DFT results

At the DD-r2SCANH level, C₆F₄I₂ (P2₁/c) (+2% isotropic strain within the (001) plane) shows a computed smallest direct gap of 5.582 eV.
At the DD-r2SCANH level, In₂F₃ (C2/m) (+1.5% isotropic strain within the (001) plane) shows a computed smallest direct gap of 3.719 eV.
At the DFT (PBEsol) level, tetragonal zircon BiVO4 (I41/amd) (-1.6% biaxial strain in the (100) plane) shows a hole mass (harmonic mean over directions) of 0.701 m_e, an energy relative to the unstrained cell of 7.356 meV/atom and a mean in-plane stress, positive in tension of -5.035 GPa.
According to rev-vdW-DF2, GaHgCl₄ (P-1) has a lattice constant a of 6.363 Å, a lattice constant b of 6.432 Å, a lattice constant c of 9.311 Å, a density of 4.225 g/cm³ and a mean distance to the nearest neighbour of 2.260 Å.
According to HSE03, Se (Pm-3m) has a volume of 21.9 Å³ per atom. In experiments on Se (P21/c), the volume is 29.81 Å³/atom (299 K, diffraction).
According to hybrid DFT (HSE06), Al₃InAsPSb₂ (I2₁2₁2₁) (constrained to the InGa₃AsPSb₂ lattice) has a computed band gap of 1.70 eV.
According to PBEsol+DMFT, B19 TiPt (Pmma) has a largest lasting moment of a d shell in the paramagnet of 0.211 μB, a largest instantaneous moment of a d shell of 1.614 μB and a mass enhancement of the quasiparticles of 1.206.
According to DFT (r2SCAN), thortveitite-type V₂Mn₂O₇ (-2.4% isotropic strain within the (001) plane) has a volume of 12.1 Å³ per atom. Experimentally, unstrained V2Mn2O7 (C2/m) has a volume of 12.85 Å³/atom (diffraction).
According to HSE06+D3(BJ), Sn3S5Se (P3m1) has a computed band gap of 0.65 eV.
At the DFT (PBEsol) level, Ru₄AgIr₂ (Imm2) shows a density of 15.22 g/cm³, a mean distance to the nearest neighbour of 2.642 Å, a lattice constant a of 2.696 Å, a lattice constant b of 3.792 Å, a lattice constant c of 19.14 Å and a mean distance from the Ir site to its 12 nearest neighbours of 2.705 Å.
According to DFT (r2SCAN), inverse perovskite SnCa₃O (-0.75% isotropic strain within the (110) plane) (remark: doubtful: the gap is so narrow that the bands may be crossed or inverted) has a computed smallest direct gap of 0.089 eV.
At the MS0 level, SnGe4C (Cm) (-1% uniaxial strain along [001]) shows a density of states within about 0.2 eV of the Fermi level of 0.090 states/eV per atom.
According to DFT (r2SCAN), Ga₃Ca₃Si₂SbO₁₄ (P321) (-1.5% isotropic strain within the (0001) plane) has a computed smallest direct gap of 4.527 eV.
According to HISS, Au₃Pt₃Mn₂ (Pmmm) has a density of states within about 0.2 eV of the Fermi level of 0.209 states/eV per atom, a spin polarisation near the Fermi level of 32.74 % and a largest spin moment on one atom of 4.565 μB.
At the PET-OMat-S (machine-learned potential) level, Y₄Si₃ (I-43d) (under 1.5 GPa pressure) shows a volume of 23.6 Å³ per atom.
At the DFT (r2SCAN) level, VNiO₄ (Imma) (-1.2% isotropic strain within the (001) plane) shows a volume of 9.6 Å³ per atom.
At the DFT (r2SCAN) level, WMoO₆ (P4mm) (-2.4% axial strain in the [110] direction) shows a uniaxial stress, positive in tension of -11.06 GPa.
At the DFT (r2SCAN) level, TaLaCa₂O₆ (R-3) shows an elastic Debye temperature of 458.1 K.
According to r2SCAN+D3(BJ), CBrN (I4mm) has a density of 2.247 g/cm³, a mean distance to the nearest neighbour of 1.365 Å, a lattice constant c of 5.721 Å and a mean distance from the Br site to its first shell of neighbours of 1.780 Å. As measured, CBrN (Pmmn) has a density of 2.015 g/cm³ (293 K).
According to DFT (r2SCAN), Al₄In₂N₃Sb₃ (Cm) has a volume of 21.2 Å³ per atom.
According to MS-PBEl, AuAg₂Sb₄ (C2/m) has a density of states within about 0.2 eV of the Fermi level of 0.474 states/eV per atom.
According to DFT (r2SCAN), InAlO3 (R3c) has a hole mass (harmonic mean over directions) of 2.735 m_e, a shear modulus (Hill average) of 109.4 GPa, a Young's modulus (Hill average) of 275.5 GPa, an elastic constant C11 of 402.0 GPa, an elastic constant C12 of 163.7 GPa and an elastic constant C13 of 93.63 GPa.
At the DFT (r2SCAN) level, Zn₄CdS₂Se₃ (Imm2) (-1% isotropic strain within the (100) plane) shows a hole mass (harmonic mean over directions) of 0.337 m_e, an energy relative to the unstrained cell of 1.731 meV/atom and a mean in-plane stress, positive in tension of -1.238 GPa.
According to MACE-MPA-0 (machine-learned potential), Cu₃SbTe₄ (P-43m) has an energy of formation of -0.09 eV per atom.